First-principles data

tetragonal Ca4Sr3 (I4/mmm) by WC → average volume per atom 43.3 Å³/atom
triclinic As2S2SiSn (P1) by r2SCAN+D3(BJ) → average volume per atom 25.2 Å³/atom
nantokite (ClCu) by SevenNet-0 (machine-learned potential) → average volume per atom 19.8 Å³/atom; vs measured: volume 19.90 Å³/atom (diffraction)
YCuP (I41md) by r²SCAN → average volume per atom 17.5 Å³/atom
monoclinic InLaSe3Zn (P21/m) by MACE-MPA-0 (machine-learned potential) → average volume per atom 31.2 Å³/atom
monoclinic AsBi3Sb2Y6 (C2) by PBEsol → average volume per atom 28.5 Å³/atom
cubic CrTa3 (Fm-3m) by PBEsol → average volume per atom 16.0 Å³/atom
BaAsF (Cmcm) by r²SCAN → average volume per atom 24.0 Å³/atom